Experimentally, HoPd2Si2 (I4/mmm) has a volume of 17.34 Å³/atom (diffraction). SCAN+rVV10 predicts that HoPd₂Si₂ [I4/mmm, no. 139] has a volume per atom of 16 Å³/atom.
HSE06+D3(BJ) predicts that S substituting for Se (site 3 of 3) in SbSe [P-3m1] (1 in 24) (remark: doubtful: it includes the strain energy of another functional's geometry) has a substitution energy E_sub of -0.1 eV.